Calculated properties

compound  space group  case  functional  result  experimental value
tungsten molybdenum nitride (WMoN₂)  P3m1  under biaxial strain of -3% in the (0001) plane  PET-OMat-S (machine-learned potential)  atomic volume 10 Å3/atom  -
intermetallic AgAuSn  I4mm  -  MACE-MPA-0 (machine-learned potential)  G_VRH 11.05 GPa; Young's modulus E in the Hill approximation 31.53 GPa; C11 75.05 GPa; C12 69.13 GPa; C13 61.56 GPa; C33 124.7 GPa  -
Ga₆P₄SbAs  Pm  under biaxial strain of -1.2% in the (001) plane  GFN1-xTB (tight binding)  strain energy Es 3.025 meV atom⁻¹; average in-plane normal stress (+ tensile, − compressive) -1.740 GPa  -
ZrGeO4  Pmn21  +3% biaxial strain in the (100) plane  r²SCAN  a 3.036 Å; unit-cell edge length b 9.613 Å; c lattice constant 4.751 Å; ρ 5.457 g/cm3; mean distance to the closest neighbouring atom 1.976 Å; min. Zr–1NN distance 2.049 Å  -
defect chalcopyrite ZnGa2Se4  I-4  +1.5% shear strain between [110] and [001]  HSE06@PBE  theoretical lowest direct bandgap 2.332 eV  unstrained ZnGa2Se4 (I-4): band gap = 2.47 eV (powder, 295 K, diffuse reflectance)
PbSi₇C₄Ge₄  P3m1  7.5 GPa  LDA  mean density of states in a window of roughly ±0.4 eV centred on EF 0.279 states/eV per atom  -
PdNiGeSi  Pm  under biaxial strain of +4.5% in the (001) plane  GGA-PBEsol  a 5.717 Å; unit-cell edge length b 3.592 Å; c lattice constant 5.619 Å; ρ 7.651 g/cm3; mean distance to the closest neighbouring atom 2.386 Å; min. Ni–1NN distance 2.372 Å  -
CdPbTe2  P3m1  -  MACE-MPA-0 (machine-learned potential)  formation energy per atom -0.4 eV per atom  -
ilmenite-type manganese(II) titanate  -  -  r²SCAN  highest spin magnetic moment among all atomic sites 4.480 μB  ordered moment = 4.529 μB (for Mn, 5 K, neutron powder diffraction)
intermetallic Co₃Cu₂  P3m1  +2% equibiaxial strain in (0001), other strain components zero  GGA-PBE  mean density of states in a window of roughly ±0.2 eV centred on EF 0.850 states/eV per atom; spin polarization ratio near the Fermi energy -60.93 %; highest spin magnetic moment among all atomic sites 1.668 μB; average in-plane normal stress (+ tensile, − compressive) 7.681 GPa  -
strontium iridium chromium oxide (Sr₄Ir₃CrO₁₂)  P1̄  -  PBE+U  formation energy per atom -2.2 eV per atom  -
intermetallic AgCu  P4/mmm  -  r²SCAN  mean density of states in a window of roughly ±0.2 eV centred on EF 0.280 states/eV per atom; avg. Fermi velocity vF 10.42 10⁵ m/s  -
wadsleyite (Mg2SiO4)  Imma  +0.5% uniaxial strain along [001]  PET-OMAD-S (machine-learned potential)  strain energy Es 0.171 meV atom⁻¹; uniaxial stress σ (positive in tension) 1.104 GPa  -
Co3NiSi8  C2/m  -3.6% uniaxial strain along [001], other dimensions held  GFN1-xTB (tight binding)  strain energy Es 12.63 meV atom⁻¹; uniaxial stress σ (positive in tension) -8.777 GPa  -
Si₂GeSn  P4̄m2  under biaxial strain of -0.75% in the (001) plane  LAK  theoretical bandgap energy 0.7 eV  -
intermetallic Rb₂NiBi₂  Cmcm  -  GGA-PBE  formation energy per atom -0.2 eV per atom  -